{"compound": "Pb2SeTe", "space_group": "P-1", "system": "(001) surface, 14.5 Å film", "method": "DFT (r2SCAN)", "electron affinity [eV]": 3.41}
{"compound": "InGaAlP3", "space_group": "P3m1", "system": "(11-20) slab, 4.0-Å-thick slab", "method": "DFT (PBEsol)", "electron affinity [eV]": 3.77}
{"compound": "WSSe", "space_group": "R3m", "system": "two-dimensional crystal, thickness 1 layer", "method": "SCAN", "remark": "doubtful", "electron affinity [eV]": 4.08}
{"compound": "Ba4In2S5Te2", "space_group": "P4/mbm", "system": "(100) slab, 4.2-Å-thick slab", "method": "DFT (PBE)", "electron affinity [eV]": 2.92}
{"compound": "InSc2BN4", "space_group": "Cm", "system": "(010) slab, 3.4-Å-thick slab", "method": "DFT (PBEsol)", "remark": "doubtful: the cells may differ in a second way, such as a distortion that only some of them made, so their differences needn't come from the stated change", "electron affinity [eV]": 3.47}
{"compound": "zinc blende BP", "space_group": "F-43m", "system": "(110) slab, 20.9-Å-thick slab", "method": "r²SCAN+rVV10", "electron affinity [eV]": 5.11}
{"compound": "ZrPtS2Se2", "space_group": "Pm", "system": "two-dimensional crystal, number of layers: 2", "method": "r²SCAN+D3(BJ)", "remark": "doubtful", "electron affinity [eV]": 4.86}
{"compound": "TlGaTe2", "space_group": "I4/mcm", "system": "(101) slab, 5.3-Å-thick slab", "method": "HSE06@PBE", "electron affinity [eV]": 3.95}
{"compound": "Ga2AsSb", "space_group": "Pmc21", "system": "(010) slab, 7.3-Å-thick slab", "method": "DFT (PBE)", "electron affinity [eV]": 4.09}
{"compound": "InGa4As4Sb", "space_group": "R3m", "system": "(11-20) slab, 4.1-Å-thick slab", "method": "HSEsol", "electron affinity [eV]": 3.52}
{"compound": "wurtzite CdS", "space_group": "P63mc", "system": "(10-10) surface, 14.3 Å film", "method": "DFT (PBE)", "electron affinity [eV]": 4.48, "experiment": "CdS (P63mc): electron affinity = 4.8 eV (single crystal, photoemission)"}
{"compound": "GaAlNAs", "space_group": "P3m1", "system": "(11-20) slab, 7.1-Å-thick slab", "method": "DFT (r2SCAN)", "electron affinity [eV]": 4.35}